When the Li-Cu-Zn compound LiCuZn<sub>2</sub> (Immm) is calculated with DFT (PBEsol), the ρ<sub>ab</sub> (phonon-limited, 300 K) is 4.441 μΩ-cm, the phonon-limited resistivity along the c axis at room temperature is 4.520 μΩ-cm, the electron-phonon coupling constant λ is 0.330 and the electronic mean free path at room temperature is 17.89 nm.
When the Ru-Ti-Al compound RuTiAl (I4mm) is calculated with AM05 (remark: doubtful: it includes the strain energy of another functional's geometry), the formation energy is -0.6 eV per atom.
We ran evGW0@r2SCAN on fluorite-type SrCl2 (Fm-3m) (+2.4% biaxial strain in the (111) plane, other dimensions held) and found that its theoretical minimum direct band gap is 8.246 eV. In experiments on unstrained SrCl2 (Fm-3m), the band gap is 7.5 eV (Cl K and L2).
We ran EV93 on M'-YTaO<sub>4</sub> (-1% biaxial strain in the (010) plane) and found that its one-third of the trace of the high-frequency dielectric tensor is 4.451 and its orientationally averaged refractive index in the long-wavelength limit is 2.110.
We ran MACE-MPA-0+D3(BJ) (machine-learned potential) on BaIrAsO<sub>6</sub> (P312) (remark: without LO-TO splitting) and found that its highest-frequency Γ mode without LO–TO splitting is 649 cm^-1.
When Lu<sub>3</sub>S<sub>4</sub> (lutetium sulfide) (C2/m) is calculated with HSE06 hybrid DFT, the theoretical E<sub>gap</sub> is 0.0 eV.
When SrCu<sub>2</sub>O<sub>2</sub> (strontium copper oxide) (I4<sub>1</sub>/amd) (+2% uniaxial strain along [001], other dimensions held) is calculated with HSE06 hybrid DFT, the theoretical minimum direct band gap is 3.211 eV. In the lab, unstrained SrCu2O2 (tetragonal, I41/amd) shows an optical gap of 3.3 eV (direct, approximate).
When the Pt-Ag compound Pt<sub>7</sub>Ag (Fm-3m) is calculated with HSE06 hybrid DFT, the theoretical E<sub>gap</sub> is 0.0 eV.
When Rb<sub>2</sub>NiBr<sub>5</sub> (rubidium nickel bromide) (I4mm) is calculated with SevenNet-l3i5 (machine-learned potential), the B<sub>0</sub> is 11 GPa.
We ran PET-OMat-S (machine-learned potential) on Na<sub>3</sub>Sr<sub>3</sub>AsSb<sub>2</sub> (P-62m) (at 3 GPa) and found that its V/N is 28 A^3/atom.
We ran PBEsol+D3(BJ) on AgAl<sub>3</sub>As<sub>2</sub>Te<sub>2</sub> (P-4m2) (+0.8% biaxial strain in the (100) plane) and found that its energy difference ΔE with respect to the unstrained lattice is 1.174 meV/atom and its average in-plane stress (tensile positive) is 0.929 GPa.
We ran DFT (PBEsol) on the Sr-Al-Zn-Ga compound SrAl<sub>2</sub>Zn<sub>2</sub>Ga<sub>2</sub> (R-3m) and found that its density of states within about 0.2 eV of the Fermi energy is 0.335 states/eV per atom.
When CsAlSe<sub>3</sub> (cesium aluminum selenide) (Cc) (+0.8% biaxial strain in the (001) plane) is calculated with HSE06 hybrid DFT (remark: without LO-TO splitting), the highest-frequency Γ mode without LO–TO splitting is 404 cm^-1.
We ran r2SCAN meta-GGA on the Ta-Ga compound Ta<sub>3</sub>Ga (Pm-3n) and found that its V/N is 17 A^3/atom.
When HfThF8 (I-4m2) is calculated with r2SCAN meta-GGA, the V/N is 14 A^3/atom.
When Sr<sub>2</sub>Ni<sub>3</sub>P<sub>4</sub> (strontium nickel phosphide) (P-4m2) (on the lattice of Ca2Ni3P4) is calculated with DFT (PBEsol), the ρ(300 K) is 23 μΩ-cm.